PBE+D3(BJ) predicts that 6H-silicon carbide (initial symmetry P63mc) has a volume of 10 Å³ per atom. As measured, it has a volume of 10.36 Å³/atom (6-layer polytype, diffraction).

DFT-PBE gives inverse Heusler CoMn₂Si [F-43m, no. 216] an a of 5.618 Å, a ρ of 7.374 g/cm³ and a mean NN distance of 2.433 Å.